First-principles data

formula & space group & case & expt. & theory & remark & volume [Å³ per atom] \\
\hline
La-Sn compound La5Sn3 & P63/mcm & - & - & PET-OMAD-S (machine-learned potential) & - & 32.2 \\
SnGe3Si12 & R3m & +1.5% biaxial strain in the (0001) plane & - & DFT (r2SCAN) & - & 21.9 \\
Cu2ZnSnO4 (copper zinc tin oxide) & P-3m1 & - & - & SevenNet-0 (machine-learned potential) & - & 13.7 \\
ferroelectric LiTaO3 & R3c & +2.4% biaxial strain in the (0001) plane & unstrained LiTaO3 (R3c): volume 10.56 Å³/atom (diffraction) & DFT-PBE & - & 11.2 \\
Ba3ZrHf2O9 (barium zirconium hafnium oxide) & Cmmm & - & - & MACE-MPA-0+D3(BJ) (machine-learned potential) & - & 14.8 \\
hcp lead & P63/mmc & - & volume 29.31 Å³/atom (diffraction) & DFT-PBEsol & - & 29.7 \\
lonsdaleite (C) & P63/mmc & -1% biaxial strain in the (0001) plane & unstrained C (P63/mmc): volume 5.66 Å³/atom (diffraction) & LCBOP (force field) & - & 5.6 \\
PbF2 (lead fluoride) & P42/mnm & under 2.5 GPa & PbF2 (Fm-3m) at ambient pressure: volume 17.46 Å³/atom (diffraction) & PET-OMAD-S+D3(BJ) (machine-learned potential) & - & 19.1 \\
NaLaSn2O6 (sodium lanthanum tin oxide) & I-42m & - & - & DFT (r2SCAN) & - & 12.9 \\
Co-Rh-Al compound CoRhAl & P3m1 & - & - & MACE-MPA-0 (machine-learned potential) & - & 13.1 \\
ZrTa2Nb3N6 (zirconium tantalum niobium nitride) & C2/m & under 8 GPa & - & DFT-PBEsol & - & 10.5 \\
Ag2HgSnSe4 (silver mercury tin selenide) & I-42m & - & Ag2HgSnSe4 (Pmn21): volume 27.13 Å³/atom (diffraction) & DFT-PBEsol & - & 27.4 \\
zinc-blende ZnS & F-43m & +0.5% isotropic strain within the (111) plane & unstrained ZnS (F-43m): volume 20.51 Å³/atom (diffraction) & Stillinger-Weber (force field) & - & 19.8 \\
AgCd2FeO4 (silver cadmium iron oxide) & P2/m & - & - & DFT-PBEsol & - & 12.4 \\
SrSc2NbO6 & R32 & - & - & MACE-MPA-0 (machine-learned potential) & - & 13.1 \\
antifluorite magnesium plumbide & - & under 8 GPa & Mg2Pb (Fm-3m) at ambient pressure: volume 26.38 Å³/atom (293 K, diffraction) & EAM (force field) & - & 25.6 \\
GeSi2N4 & Pm & +3% [100] uniaxial strain & - & DFT-PBEsol & - & 11.2 \\
WMoGe2Si2 & Amm2 & - & - & DFT-PBE & - & 14.5 \\
SnGeSi4N8 & Pm & +3% isotropic strain within the (001) plane & - & DFT-PBE & - & 12.3 \\
InB4As5 & R3m & - & - & SevenNet-l3i5 (machine-learned potential) & doubtful: it relaxed to a cell whose proportions differ from the given one's by over 8% & 15.9 \\
IrCo2 & P3m1 & - & - & DFT-PBE & - & 12.4 \\
Lu-Pr-Sn compound LuPrSn6 & P4/mmm & - & - & DFT (r2SCAN) & - & 26.0 \\
KNaGa2Te4 (potassium sodium gallium telluride) & I422 & -1% [110] uniaxial strain & - & DFT-PBEsol & - & 29.2 \\
Al3AsSb2 & Cm & - & - & PET-OMat-S (machine-learned potential) & - & 27.9 \\
InAl2PAs2 & Imm2 & -2.4% biaxial strain in the (010) plane & - & GFN1-xTB (tight binding) & - & 22.3 \\
YSc2AlN4 (yttrium scandium aluminum nitride) & C2/m & +1% isotropic strain within the (100) plane & - & PET-OMat-S (machine-learned potential) & - & 11.9 \\
LuScO3 & P3m1 & - & - & DFT (r2SCAN) & - & 11.9 \\
Ni-Al compound NiAl2 & P21/m & - & - & EAM (force field) & - & 13.3 \\
NiBr2 (nickel bromide) & R-3m & - & volume 24.21 Å³/atom (diffraction) & DFT (LDA) & doubtful & 19.9 \\
2H-gold & - & - & volume 17.77 Å³/atom (diffraction) & DFT (r2SCAN) & - & 17.6 \\
CeB6 & Pm-3m & - & volume 10.12 Å³/atom (165 K, diffraction) & DFT (r2SCAN) & - & 10.0 \\
WMoSSe3 & P3m1 & - & - & GFN1-xTB (tight binding) & - & 18.7 \\